First-principles data

| formula | symmetry | system | method | remark | highest Γ-point phonon frequency [cm-1] | observed |
|---|---|---|---|---|---|---|
| CsIO3 | Pmn21 | - | PET-OMat-S (machine-learned potential) | without LO-TO splitting | 762 | - |
| PbZnAg2Se4 | I-42m | under 3 GPa pressure | DFT (PBEsol) | without LO-TO splitting | 234 | - |
| IrLiRb2Cl6 | I4/m | - | HSE12s | doubtful; without LO-TO splitting | 340 | - |
| PbCdBa | P63/mmc | - | PET-OMAD-S (machine-learned potential) | doubtful: it relaxed to a cell whose proportions differ from the given one's by over 8%; without LO-TO splitting | 124 | - |
| Mn | R-3m | +2% biaxial strain in the (0001) plane | DFT (PBEsol) | without LO-TO splitting | 295 | - |
| Bi2Mg2Sr | I4/mmm | (001) in-plane biaxial strain of -1% | SevenNet-l3i5+D3(BJ) (machine-learned potential) | without LO-TO splitting | 225 | - |
| ZnCo4Mn3 | R-3m | - | r2SCAN meta-GGA | without LO-TO splitting | 282 | - |
| Si4GeSn3 | P-43m | - | HSE06 hybrid DFT | without LO-TO splitting | 371 | - |
| SnCuPd2 | I4/mmm | (010) in-plane biaxial strain of -3% | DFT (PBEsol) | without LO-TO splitting | 208 | - |
| wurtzite cadmium oxide | - | under uniaxial strain of +2% in the [1-100] direction | r2SCAN meta-GGA | without LO-TO splitting | 423 | unstrained CdO (rocksalt, Fm-3m): highest zone-centre phonon 262 cm⁻¹ (infrared measurements) |
| ZrV2C2 | R-3m | on the lattice of TaV2C2 | SevenNet-0 (machine-learned potential) | without LO-TO splitting | 580 | - |
| RbHS (rubidium hydrosulfide) | Cmcm | P = 3 GPa, initial space group Cmcm | r2SCAN meta-GGA | without LO-TO splitting | 2664 | - |
| A15 Cr3Ge | - | (111) biaxial strain, ε_∥ = -4.5%, ε_⊥ = 0 | r2SCAN meta-GGA | without LO-TO splitting | 394 | - |
| Cd3HgTe4 | R3m | at 1 GPa | PET-MAD-S 1.6 (machine-learned potential) | without LO-TO splitting | 161 | - |
| AlAgLaSr | F-43m | - | MACE-MPA-0 (machine-learned potential) | without LO-TO splitting | 159 | - |
| Na3TeF | Pm-3m | -0.8% biaxial strain in the (001) plane | DFT (PBEsol) | without LO-TO splitting | 263 | - |
| ScSi2 (scandium disilicide) | P6/mmm | - | DFT-LDA | without LO-TO splitting | 466 | - |
| wolframite-type scandium tantalate | - | (010) in-plane biaxial strain of +1.5% | DFT (PBEsol) | without LO-TO splitting | 801 | - |
| ZrYBa2O6 | C2/m | - | MACE-MPA-0 (machine-learned potential) | without LO-TO splitting | 664 | - |
| AlRbTe2 | C2/c | - | r2SCAN meta-GGA | without LO-TO splitting | 358 | - |
| C9Si | R3m | - | DFT (PBEsol) | without LO-TO splitting | 1281 | - |
| ZnBr2 (zinc bromide) | P-3m1 | - | PET-MAD-S 1.6+D3(BJ) (machine-learned potential) | without LO-TO splitting | 197 | - |
| Sr4SbAs | Cmcm | - | r2SCAN meta-GGA | without LO-TO splitting | 164 | - |
| Zn3PbHgS3Te2 | Cm | at the lattice parameters of CdHgZn3S3Te2 | MACE-MPA-0+D3(BJ) (machine-learned potential) | without LO-TO splitting | 330 | - |
| Hf2Al2O7 | C2/m | - | MACE-MPA-0 (machine-learned potential) | without LO-TO splitting | 881 | - |
| AlInZnZr | Pmmm | - | PET-MAD-S 1.6 (machine-learned potential) | without LO-TO splitting | 304 | - |
| AlPbTe3 | P-31m | - | rVV10 | without LO-TO splitting | 223 | - |
| Rb3FrBr4 | Cmmm | - | r2SCAN meta-GGA | without LO-TO splitting | 93 | - |
| PtTiS2Se2 | P-3m1 | - | rev-vdW-DF2 | without LO-TO splitting | 336 | - |
| VGe2 (vanadium digermanide) | I4/mmm | +5.4% [001]/[110] shear strain | HSE12s+SOC | without LO-TO splitting | 276 | - |
| GaIn3As3Sb | Pm | under uniaxial strain of +0.75% in the [001] direction | r2SCAN meta-GGA | without LO-TO splitting | 223 | - |
| CaC2-type barium peroxide | - | (110) in-plane biaxial strain of -1.5% | DFT (PBEsol) | without LO-TO splitting | 931 | unstrained BaO2 (I4/mmm): highest zone-centre phonon 843 cm⁻¹ (powder, Raman) |